Computed values

perovskite CoF3K (space group #221) / LAK / lattice parameter a 4.071 angstrom; vs experiment: a = 4.069 Å (perovskite)
chalcopyrite As2GeMn / r2SCAN+rVV10 / lattice parameter a 5.802 angstrom / length of lattice vector c 11.003 angstrom
ulexite (NaCaB5O6(OH)6·5H2O) / RPBE / lattice parameter a 6.965 angstrom / b lattice parameter 9.418 angstrom / length of lattice vector c 13.368 angstrom / interaxial angle alpha 104.07 deg / unit-cell angle β 90.14 deg / unit-cell parameter γ 113.14 deg
LiMgPO4 (space group Pnma) / r2SCAN+D4 / lattice parameter a 10.080 angstrom / b lattice parameter 5.867 angstrom / length of lattice vector c 4.662 angstrom; vs experiment: a = 10.147, b = 5.909, c = 4.692 Å (diffraction, on the paper's own axes)
cubic intermetallic HfMo2 (space group #227) / PBE+D3 / lattice parameter a 7.505 angstrom; vs experiment: a = 7.56 Å (C15 Cu2Mg type)
orthorhombic ClOV (space group #59) / HSE06+D3 / lattice parameter a 3.271 angstrom / b lattice parameter 3.733 angstrom / length of lattice vector c 7.804 angstrom; vs experiment: a = 3.77, b = 3.297, c = 7.907 Å (orthorhombic Pmmn, paramagnetic, 150 K, neutron powder diffraction, on the paper's own axes)
rhombohedral Ag5IO6 (space group #167) / r2SCAN+D3 / lattice parameter a 5.855 angstrom / length of lattice vector c 32.499 angstrom; vs experiment: a = 5.937, c = 32.147 Å (diffraction)
tetragonal CoO6Sb2 (space group #136) / HSEsol / lattice parameter a 4.626 angstrom / length of lattice vector c 9.228 angstrom; vs experiment: a = 4.65, c = 9.276 Å (trirutile)
Na2Ti2As2O (space group I4/mmm) / PBE+D3 / lattice parameter a 4.027 angstrom / length of lattice vector c 14.962 angstrom; vs experiment: a = 4.07, c = 15.288 Å
C15 Fe2Gd / r2SCANh / lattice parameter a 7.485 angstrom; vs experiment: a = 7.389 Å (MgCu2 type, X-ray diffraction)
TiRh (space group P4/mmm) / vdW-DF-cx / lattice parameter a 2.927 angstrom / length of lattice vector c 3.382 angstrom; vs experiment: a = 2.95, c = 3.36 Å (tetragonally distorted CsCl type)
HgIn2S4 thiospinel / MS2 / lattice parameter a 10.929 angstrom; vs experiment: a = 10.83 Å (spinel)
stibnite S3Sb2 / optB86b-vdW / lattice parameter a 11.365 angstrom / b lattice parameter 3.865 angstrom / length of lattice vector c 11.081 angstrom; vs experiment: a = 11.314, b = 3.837, c = 11.234 Å (X-ray diffraction, on the paper's own axes)
Bi7O5F11 (space group C2) / LAK / lattice parameter a 13.641 angstrom / b lattice parameter 5.606 angstrom / length of lattice vector c 9.278 angstrom / unit-cell angle β 96.08 deg; vs experiment: a = 13.524, b = 5.529, c = 9.189 Å (293 K, powder X-ray diffraction, on the paper's own axes)
orthorhombic F3Y (space group #62) / revPBE+D3 / lattice parameter a 6.195 angstrom / b lattice parameter 6.935 angstrom / length of lattice vector c 4.768 angstrom; vs experiment: a = 6.354, b = 6.854, c = 4.395 Å (diffraction, on the paper's own axes)
hexagonal rhenium boride (ReB4) (space group #194) / r2SCAN+D3 / lattice parameter a 2.918 angstrom / length of lattice vector c 10.758 angstrom; vs experiment: a = 2.93, c = 10.815 Å (hexagonal, puckered boron layers linked by B2 dumbbells, 300 K, synchrotron powder XRD)
cubic AsB (space group #216) / revTPSS / lattice parameter a 4.770 angstrom; vs experiment: a = 4.777 Å (cubic, 298 K)
Cs2HgSe2 (space group Pbam) / DFT-PBEsol / lattice parameter a 8.187 angstrom / b lattice parameter 10.279 angstrom / length of lattice vector c 4.719 angstrom; vs experiment: a = 8.185, b = 10.33, c = 4.711 Å (100 K, diffraction, on the paper's own axes)
cubic intermetallic Pd3Pb (space group #221) / B3LYP / lattice parameter a 4.156 angstrom; vs experiment: a = 4.01 Å (L1_2 (AuCu3 type))
monoclinic Ba2O18Te3V4 (space group #15) / DFT-PBEsol / lattice parameter a 19.983 angstrom / b lattice parameter 5.577 angstrom / length of lattice vector c 14.662 angstrom / unit-cell angle β 99.20 deg
spinel CdIn2O4 (space group Fd-3m) / vdW-DF-cx / lattice parameter a 9.208 angstrom; vs experiment: a = 9.115 Å (spinel)
CsErZnSe3 (space group Cmcm) / vdW-DF-cx / lattice parameter a 4.083 angstrom / b lattice parameter 15.749 angstrom / length of lattice vector c 10.752 angstrom; vs experiment: a = 4.117, b = 15.816, c = 10.857 Å (153 K, diffraction, on the paper's own axes)
hexagonal platinum boride (Pt2B) (space group #194) / DFT (LDA) / lattice parameter a 2.881 angstrom / length of lattice vector c 10.278 angstrom
monoclinic lead bismuth selenide (Pb7Bi4Se13) (space group #12) / rVV10 / lattice parameter a 14.355 angstrom / b lattice parameter 4.309 angstrom / length of lattice vector c 23.972 angstrom / unit-cell angle β 96.84 deg; vs experiment: a = 13.991, b = 4.262, c = 23.432 Å (300 K, on the paper's own axes)
TmNi2B2C (space group I4/mmm) / RPBE / lattice parameter a 3.520 angstrom / length of lattice vector c 10.594 angstrom; vs experiment: a = 3.487, c = 10.586 Å (295 K, neutron diffraction)
hexagonal yttrium gold germanide (YAuGe) (space group #186) / vdW-DF3-opt2 / lattice parameter a 4.440 angstrom / length of lattice vector c 7.278 angstrom; vs experiment: a = 4.41, c = 7.309 Å (diffraction)
tetragonal intermetallic Ti2Ag (space group #139) / HSEsol / lattice parameter a 2.915 angstrom / length of lattice vector c 11.712 angstrom; vs experiment: a = 2.96, c = 11.85 Å (MoSi2 type (C11b), converted to the accepted unit cell)
chalcopyrite CuInS2 (space group #122) / PBE0 / lattice parameter a 5.544 angstrom / length of lattice vector c 11.192 angstrom; vs experiment: a = 5.51 Å (chalcopyrite)
C15 ZrZn2 (space group Fd-3m) / vdW-DF3-opt2 / lattice parameter a 7.334 angstrom; vs experiment: a = 7.396 Å (MgCu2 (C15) type, at 35 at.% Zr)
rock-salt SrTe (space group #225) / B3LYP / lattice parameter a 6.792 angstrom; vs experiment: a = 6.66 Å (cF8)
kagome-staircase Ni3O8V2 / r2SCAN+rVV10 / lattice parameter a 5.852 angstrom / b lattice parameter 11.333 angstrom / length of lattice vector c 8.162 angstrom; vs experiment: a = 5.928, b = 11.384, c = 8.241 Å (orthorhombic kagome staircase, 300 K, Cmca setting, powder XRD, on the paper's own axes)
CsCl-type LuPd (space group #221) / LAK / lattice parameter a 3.478 angstrom; vs experiment: a = 3.415 Å (diffraction)